DFT results

1. NbLi7O6 (R3, no. 146): hybrid DFT (HSE06) magnetization M 0.00 μ_B/atom
2. gamma-tricalcium phosphate, (0001) face: DFT (r2SCAN) ionization potential (IP) 4.88 eV
3. ZnAl2Te4 (I-4): hybrid DFT (HSE06) calculated Eg (direct) 2.56 eV, calculated SOC-corrected band gap 2.15 eV
4. GaInN2 (I-42d, no. 122): r2SCAN+rVV10 V/N 13.2 Å³ per atom
5. ZrSiSe (I4/mmm): r2SCAN+rVV10 V/N 18.5 Å³ per atom [experimental value: ZrSiSe (P4/nmm): volume = 18.30 Å³/atom (diffraction)]
6. AuAlS2 (Pna21): hybrid DFT (HSE06) calculated Eg (direct) 3.74 eV, mass density 5.23 g/cm³, decomposition energy ΔEd (compound minus competing phases) 98 meV atom⁻¹
7. Nb3CuO8 (P21/m, no. 11), (001) face: r2SCAN+U+rVV10 surface energy γ 0.10 J m⁻²
8. AlMnI3 (R-3, no. 148), (2-1-13) face: r2SCAN+U+rVV10 (remark: perhaps lowered by a distortion) surface energy γ 0.16 J m⁻²
9. Ir28Zn28B (P3), (0001) surface: RPBE (remark: on the B side of (0001), O next to B, H to Ir) RPBE dissociative adsorption energy of H2O (adjacent fragments) -1.87 eV
10. Cu6Pt3Ge (Cmmm, no. 65): r2SCAN+rVV10 V/N 12.9 Å³ per atom
11. Ta16CsC8P4Se8 (P-6m2, no. 187): DFT (r2SCAN) E_f -0.92 eV/atom
12. lutetium tungstate (Lu2W3O12) (Pbcn, no. 60): hybrid DFT (HSE06) calculated Eg 6.29 eV
13. Zn12CdMg11O24 (Pm, no. 6): DD-r2SCANH with spin-orbit coupling calculated Eg 5.00 eV
14. Y2Co17 (P63/mmc): DFT (r2SCAN) V/N 12.6 Å³ per atom
15. Gd7Cu16TaO32 (C2): r2SCAN+U E_f -1.89 eV/atom
16. NiTbGe (Pnma, no. 62): DFT (r2SCAN) (remark: 4f moments left out) magnetization M 0.00 μ_B/atom
17. Ta2TlS4 (Pmc21, no. 26), (100) face: DFT (r2SCAN) surface energy γ 0.13 J m⁻²
18. AgCuAl2Te4 (I-4), (101) surface: DFT (r2SCAN) surface energy γ 0.36 J m⁻²
19. ThSc8Ca3O16 (P21, no. 4), (101) face: DFT (r2SCAN) surface energy γ 1.10 J m⁻²
20. Pt4Te7 (P3m1, no. 156): r2SCAN+rVV10 E_f -0.30 eV/atom
21. DyNaO2 (C2/c, no. 15): r2SCAN+rVV10 energy of the next band above the CBM at the same k-point, relative to the CBM 0.11 eV, minimum energy spacing between the highest and second-highest valence bands near the band edge 0.00 eV, hole effective mass in the lightest direction 2.89 mₑ, highest hole effective mass in any crystal direction 6.02 mₑ, splitting between the spin-up and spin-down valence band maxima 0.00 eV, vertical energy spacing from the valence band edge to the next band below 0.00 eV
22. AlBe2MgCuO5 (R3m, no. 160): DFT (r2SCAN) E_f -2.60 eV/atom
23. AgRbF4 (I4/mcm, no. 140): r2SCAN+rVV10 E_f -1.94 eV/atom
24. GaRu2Sc (P4/mmm, no. 123): DFT (r2SCAN) (remark: the magnetic order is undecided) largest site-resolved magnetic moment 0.19 μB, μ_0M_s 0.07 T, Fermi-level spin polarization magnitude 23 %, magnetic energy difference ΔE = E_other − EFM (lowest-energy other order) 1 meV per magnetic atom
25. Ba3NTe (Cmcm, no. 63): DFT (r2SCAN) V/N 35.2 Å³ per atom
26. CrCsTe (P4/nmm, no. 129), (001) face: r2SCAN+rVV10 workfunction 1.58 eV
27. CuTmO2 (P63/mmc, no. 194): DFT (r2SCAN) stabilisation energy of the self-trapped hole relative to the delocalised hole 0.22 eV, STH level depth 0.70 eV
28. In4Se5S (Imma, no. 74): r2SCAN+rVV10 shear modulus G 16 GPa, elastic modulus (E) 43 GPa
29. IrRuTaMg (F-43m, no. 216), (210) face: DFT (r2SCAN) surface energy γ 2.92 J m⁻²
30. SrSi4O9 (Pbcm, no. 57): DFT (r2SCAN) V/N 14.0 Å³ per atom
31. Mg9Hg8Br18 (P-3m1): an optimally tuned hybrid (PBE-based) short-range HFX fraction αSR (tuned) 54.3 %, spread of the Wannier function used for tuning 2.98 Å²
32. Zn12Mg12Tl2Te13Se13 (P1, no. 1), (101) face: DFT (r2SCAN) (remark: may be polar) surface energy γ 0.49 J m⁻²